{"compound": "Ta₃Sn intermetallic", "space_group": "P6₃/mmc, No. 194", "method": "SevenNet-0 (machine-learned potential)", "enthalpy of formation [eV per atom]": 0.02}
{"compound": "NiAs-type MnSb", "space_group": "P63/mmc", "system": "+2% biaxial strain in the (0001) plane", "method": "PBE", "atomic volume [Å³/atom]": 20.9, "measured": "unstrained MnSb (P63/mmc): volume = 21.26 Å³/atom (diffraction)"}
{"compound": "cubic Li₂S", "method": "PET-OMAD-S+D3(BJ) (machine-learned potential)", "longitudinal sound speed in the polycrystalline material [km/s]": 7.219, "transverse sound velocity v_t of the polycrystalline aggregate [km/s]": 4.518, "elastic Debye temperature θ_D [K]": 612.5}
{"compound": "Ga₄Se₃Te", "space_group": "P3m1, No. 156", "system": "+0.75% [11̄00]/[0001] shear strain", "method": "PBE+D3(BJ)", "electron band mass [m₀]": 0.09}
{"compound": "Na₂O₅Si₂", "space_group": "Ccc2, No. 37", "system": "under biaxial strain of +1% in the (001) plane", "method": "PBE", "atomic volume [Å³/atom]": 14.4, "measured": "unstrained Na2O5Si2 (P21/c): volume = 13.09 Å³/atom (diffraction)"}
{"compound": "Pb₂SSe₂Zn", "space_group": "I4̄m2, No. 119", "system": "lattice fixed to that of Cd₂ZnSSe₂", "method": "PBE", "remark": "doubtful: the gap is so narrow that the bands may be inverted", "reciprocal of the direction-averaged inverse hole effective mass [m₀]": 0.790}
{"compound": "barium molybdenum arsenide (BaMo₂As₂)", "space_group": "I4/mmm, No. 139", "system": "lattice fixed to that of BaCr₂As₂", "method": "RPBE", "density of states within about 0.2 eV of the Fermi energy [states/eV per atom]": 0.739}
{"compound": "zirconium sulfide (ZrS₂)", "space_group": "P3̄m1, No. 164", "method": "LDA", "calculated band gap [eV]": 0.53, "measured": "band gap = 1.68 eV (C6, indirect)"}
{"compound": "mercury chloride (HgCl₂)", "system": "sheet, lattice fixed to that of CdCl₂", "method": "PBE0@PBE", "calculated lowest direct bandgap [eV]": 4.676}
{"compound": "A-type Eu₂O₃", "system": "lattice fixed to that of Pr₂O₃", "method": "PBEsol", "density of states within about 0.2 eV of the Fermi energy [states/eV per atom]": 1.680, "spin polarization near E_F [%]": 100, "highest spin moment of any atom [Bohr magnetons]": 6.058}
{"compound": "niobium zirconium oxide (NbZr₂O₆)", "space_group": "I4/mmm, No. 139", "system": "(110) plane strained biaxially by +3.6%, remaining dimensions unchanged", "method": "PET-OMat-S (machine-learned potential)", "elastic strain energy [meV atom⁻¹]": 49.13, "average in-plane normal stress (+ tensile, − compressive) [GPa]": 18.91}
{"compound": "Ni2Ge", "space_group": "Pnma", "method": "LDA", "atomic volume [Å³/atom]": 11.1}